Calculated properties

rVV10 predicts that hydrogen (H) (No. 139) (1 GPa) (remark: without LO-TO splitting) has an ω_max(Γ) of 4390 1/cm. Experiment gives H2 (P63/mmc) at ambient pressure a highest zone-centre phonon of 4150 cm⁻¹ (coherent Raman spectroscopy of the Q1(0) vibron). r²SCAN predicts that ordered Mo0.5W0.5S3 (No. 12) has a computed band gap of 0.00 eV. LAK gives SnTi3O8 (No. 21) a computed band gap of 2.93 eV. HSE predicts that Ga2PdCaSi (No. 107) (remark: without LO-TO splitting) has an ω_max(Γ) of 341 1/cm. PBEsol+D3 predicts that Cd2Mg4TeSe5 (No. 1) (remark: doubtful: it includes the strain energy of another functional's geometry) has an enthalpy of formation of -0.92 eV per atom. vdW-DF3-opt2 predicts that Al3Zn3SbAs2Se3 (No. 8) has a computed band gap of 0.83 eV. LDA gives LaYSi2 (No. 38) (at the lattice parameters of CaLaSi2) a near-Fermi-level density of states (DOS, window half-width ≈ 0.2 eV) of 0.699 states/eV per atom and an average band velocity magnitude at EF of 3.158 10⁵ m/s. GGA-PBEsol predicts that NbTiGe (No. 189) has an elastic stiffness coefficient c33 of 245.5 GPa, an elastic stiffness coefficient c44 of 103.1 GPa, a ν_VRH of 0.290, an isotropic aggregate VP of 6.236 km s⁻¹, a polycrystalline transverse sound velocity of 3.393 km s⁻¹ and a Debye temperature from elastic constants of 446.4 K. GGA-PBEsol predicts that YK2O6I (No. 225) (biaxially strained by +1% in the (001) plane) (remark: without LO-TO splitting) has an ω_max(Γ) of 764 1/cm. r²SCAN predicts that CsScS2 (R-3m) (remark: without LO-TO splitting) has an ω_max(Γ) of 322 1/cm. SevenNet-l3i5 (machine-learned potential) gives Li2KF3 (No. 139) a lowest zone-centre optic mode frequency (negative when imaginary) of 75.20 1/cm. MS0 predicts that Bi2Si2O7 (C2/m) (at 12 GPa) has an atomic volume of 12.2 Å3/atom.